First-principles data

cubic AuScGe (No. 216)
functional: PBEsol
elastic constant C44: 60.93 GPa
Poisson's ratio (Hill average): 0.319
longitudinal speed of sound in a polycrystal: 4.386 km/s
transverse speed of sound in a polycrystal: 2.259 km/s
elastic Debye temperature: 278.3 K

cubic diamond (carbon)
functional: PBEsol
remark: without LO-TO splitting
highest zone-center phonon frequency: 1306 cm⁻¹
lab value: highest zone-centre phonon 1332 cm⁻¹ (diamond, single crystal, T2g, Raman)

SnGeO4 (Cmmm)
functional: r2SCAN
formation energy: -1.86 eV per atom

cubic Zn3V (No. 221), under an applied pressure of 4 GPa
functional: PET-OMAD-S (machine-learned potential)
bulk modulus: 142 GPa

tetragonal TaTiC2 (No. 141)
functional: PBE
density of states within about 0.2 eV of the Fermi level: 0.284 states/eV per atom

α-elemental tin (No. 227)
functional: revPBE
remark: doubtful: it includes the strain energy of another functional's geometry
energy relative to the β-tin structure: -64.40 meV/atom

zircon-type ZrSiO4, under an applied pressure of 5 GPa
functional: PBEsol
elastic constant C33: 490.6 GPa
elastic constant C44: 107.4 GPa
Poisson's ratio (Hill average): 0.312
longitudinal speed of sound in a polycrystal: 9.005 km/s
transverse speed of sound in a polycrystal: 4.705 km/s
elastic Debye temperature: 711.5 K
lab value: ZrSiO4 (zircon, I41/amd) at ambient pressure: C33 490 GPa (single crystal, set iii of three), C44 113.6 GPa, Poisson's ratio 0.25 (298 K), longitudinal speed of sound 8.935 km/s (single crystal, 298 K, Hill average from single-crystal elastic constants, ultrasonic pulse), transverse speed of sound 4.828 km/s (single crystal, 298 K, Hill average from single-crystal elastic constants, ultrasonic pulse), Debye temperature 725 K (derived from elastic constants)

tetragonal Al2GaN3 (No. 139)
functional: PBEsol
bulk modulus: 253 GPa

RuCuNb2 (P4/mmm)
functional: MACE-MPA-0 (machine-learned potential)
lowest optical phonon at the zone centre (negative if imaginary): 67.43 cm⁻¹

cubic ZrHf3N4 (No. 221)
functional: PET-OMAD-S (machine-learned potential)
transverse speed of sound in a polycrystal: 3.534 km/s
elastic Debye temperature: 518.3 K

half-Heusler PdTiGe, under an applied pressure of 5 GPa
functional: PBEsol
remark: without LO-TO splitting
highest zone-center phonon frequency: 266 cm⁻¹

rock-salt NaCl (Fm-3m), at 4 GPa
functional: PBE+D3(BJ)
hole mass (harmonic mean over directions): 1.152 m_e

tetragonal CuAlTi2 (No. 99)
functional: PET-OMat-S (machine-learned potential)
remark: without LO-TO splitting
highest zone-center phonon frequency: 286 cm⁻¹

rhombohedral YRbS2 (No. 166), +1.6% isotropic strain within the (0001) plane
functional: PBEsol
lattice constant a: 4.083 Å
lattice constant c: 22.43 Å
density: 3.669 g/cm³
mean distance to the nearest neighbour: 2.894 Å
shortest distance from S to its first shell of neighbours: 2.761 Å
longest distance from S to its first shell of neighbours: 2.761 Å
lab value: unstrained YRbS2 (R-3m): a = 4.044 Å (X-ray diffraction)

tetragonal Al2PtRh (No. 123)
functional: PBEsol
volume: 13.7 Å³ per atom

D022 vanadium trialuminide, +1% isotropic strain within the (001) plane
functional: PBEsol
remark: doubtful
density of states within about 0.2 eV of the Fermi level: 0.213 states/eV per atom

villiaumite (sodium fluoride)
functional: PBEsol
volume: 12.5 Å³ per atom
lab value: volume 12.49 Å³/atom (341 K, diffraction)

tetragonal HfNb2CN2 (No. 139)
functional: PBEsol
density of states within about 0.2 eV of the Fermi level: 0.398 states/eV per atom
Drude plasma energy (mean over directions): 8.305 eV
Drude plasma energy (in the basal plane): 8.468 eV
Drude plasma energy (along c): 7.969 eV
resistivity times mean free path, ρλ (mean over directions): 6.169 10⁻¹⁶ Ω m²
resistivity times mean free path, ρλ (in the basal plane): 6.011 10⁻¹⁶ Ω m²

tetragonal InScN2 (No. 115)
functional: rSCAN
hole mass (harmonic mean over directions): 1.126 m_e

hexagonal VTa2N3 (No. 187)
functional: PET-OMAD-S (machine-learned potential)
remark: without LO-TO splitting
highest zone-center phonon frequency: 625 cm⁻¹

B2 RuZr
functional: PBEsol
density: 9.450 g/cm³
mean distance to the nearest neighbour: 2.800 Å
lattice constant a: 3.233 Å
mean distance from the Zr site to its 8 nearest neighbours: 2.800 Å
lab value: a = 3.253 Å (diffraction)

β-cristobalite-type GeO2 (I-42d)
functional: r2SCAN
calculated smallest direct gap: 4.694 eV
lab value: GeO2 (rutile, P42/mnm): band gap 4.68 eV

columbium
functional: PBE
density of states within about 0.4 eV of the Fermi level: 1.336 states/eV per atom

rock-salt barium monosulfide (No. 225)
functional: HSE06@PBE
calculated band gap: 3.02 eV
lab value: band gap 4.0 eV

aluminium nitride, -1% isotropic strain within the (0001) plane
functional: PBEsol
transverse speed of sound in a polycrystal: 6.044 km/s
elastic Debye temperature: 918.6 K
lab value: unstrained AlN (wurtzite, P63mc): transverse speed of sound 6333 m/s, Debye temperature 950 K (0 K, calorimetric)

rhombohedral elemental antimony, +1% isotropic strain within the (0001) plane
functional: r2SCAN
Drude plasma energy (mean over directions): 2.548 eV
Drude plasma energy (in the basal plane): 2.901 eV
Drude plasma energy (along c): 1.630 eV
resistivity times mean free path, ρλ (mean over directions): 75.14 10⁻¹⁶ Ω m²
resistivity times mean free path, ρλ (in the basal plane): 59.86 10⁻¹⁶ Ω m²
resistivity times mean free path, ρλ (along c): 153.5 10⁻¹⁶ Ω m²

burnt lime
functional: PBEsol
remark: without LO-TO splitting
highest zone-center phonon frequency: 277 cm⁻¹
lab value: highest zone-centre phonon 311 cm⁻¹

cubic InAl3P4 (No. 215)
functional: PBE
volume: 22.1 Å³ per atom

orthorhombic SnCa (No. 63)
functional: LDA
volume: 28.1 Å³ per atom

rhombohedral NaNSiO (No. 160)
functional: revPBE
volume: 18.9 Å³ per atom

trigonal AlAgTi2 (No. 156)
functional: PBEsol
bulk modulus: 117 GPa

CaCd2P2 (P-3m1), +1.2% biaxial strain in the (0001) plane
functional: PBE0@PBE
calculated band gap: 2.17 eV
lab value: unstrained CaCd2P2 (P-3m1): band gap 1.58 eV (powder, photoluminescence)